DFT results

r2SCAN gives BaPtAg (P-6m2) a mean atomic volume of 27.3 Å³ per atom. r2SCAN predicts that Ce3Tl (Pm-3m) has a mean atomic volume of 29.5 Å³ per atom. Experimentally, it has a volume of 31.46 Å³/atom (diffraction). r2SCAN predicts that ScCo4Sn6 (I-42m) has a mean atomic volume of 18.4 Å³ per atom. r2SCAN gives SrMgPt (Pnma) a mean atomic volume of 24.0 Å³ per atom. r²SCAN+rVV10 gives C6H11Cl5OZr (P-1) a mean atomic volume of 13.2 Å³ per atom. Experiment gives it a volume of 13.73 Å³/atom (123 K, diffraction). r2SCAN predicts that Ba2Ag3ZnAl4 (P-4m2) has a mean atomic volume of 23.5 Å³ per atom. r²SCAN+rVV10 gives Cs2CrPu2Se6 (C2/m) a mean atomic volume of 32.6 Å³ per atom. r²SCAN+rVV10 gives CdSn2O2Br2 (C2/m) a mean atomic volume of 22.4 Å³ per atom.